Computed values

formula & space group & case & lab value & functional & average volume per atom [Å^3/atom] \\
\hline
Mo$_2$NiAg & Pmm2 & - & - & PBE & 14.9 \\
Cd2ZnS2Te & Imm2 & - & - & Stillinger-Weber (force field) & 25.9 \\
ordered Ge$_{0.25}$Si$_{0.75}$ & P3m1 & - & - & PBEsol & 20.7 \\
galena (PbS) & - & - & volume 26.15 Å³/atom (diffraction) & rev-vdW-DF2 & 26.5 \\
2H-CuGaO2 & P63/mmc & - & CuGaO2 (R-3m): volume 11.32 Å³/atom (diffraction) & MACE-MPA-0 (machine-learned potential) & 11.5 \\
Fe$_2$PdPtNi$_4$ & Pm & SL with (m, n) = (2, 2) & - & PBEsol & 11.9 \\
BaSrZnMoO$_6$ & F$\bar{4}$3m & SL with (m, n) = (1, 1) & - & LDA & 12.4 \\
ordered Hf$_{0.5}$Ti$_{0.5}$Ge & Amm2 & - & - & PBEsol & 17.0 \\
InLiO & P4/mmm & - & - & PBE & 13.8 \\
ordered Si$_{0.5}$Ge$_{0.5}$C$_3$ & P$\bar{4}$m2 & SL with (m, n) = (1, 1) & - & PBEsol+D3 & 8.2 \\
ordered Si$_{0.5}$Ge$_{0.5}$O$_2$ & Cmmm & SL with (m, n) = (1, 1) & - & PET-OMAD-S (machine-learned potential) & 8.6 \\
NbSF$_2$ & P4/mmm & - & - & PET-MAD-S 1.6 (machine-learned potential) & 19.5 \\
ordered Cd$_{0.5}$Hg$_{0.5}$S$_{0.75}$Se$_{0.25}$ & Pmm2 & SL with (m, n) = (2, 2) & - & PET-OMat-S (machine-learned potential) & 27.5 \\
CoPtNi$_4$Cu$_2$ & P3m1 & SL with (m, n) = (1, 1) & - & PBEsol & 11.5 \\
AlGaP2 & P-4m2 & 4 + 4 superlattice & - & PET-OMAD-S (machine-learned potential) & 20.3 \\
ordered Cd$_{0.5}$Zn$_{0.5}$S$_{0.5}$Se$_{0.5}$ & P3m1 & - & - & PBEsol & 23.6 \\